Benchmark for VF5 (Pnma)

Formation energy
- calculated, r2SCAN+rVV10: -2.949 eV/atom
- lab: -1481 kJ/mol, or -2.558 eV/atom (formation enthalpy, orthorhombic)

Volume
- calculated, r2SCAN+rVV10: 12.96 Å³/atom
- lab: 14.16 Å³/atom (diffraction)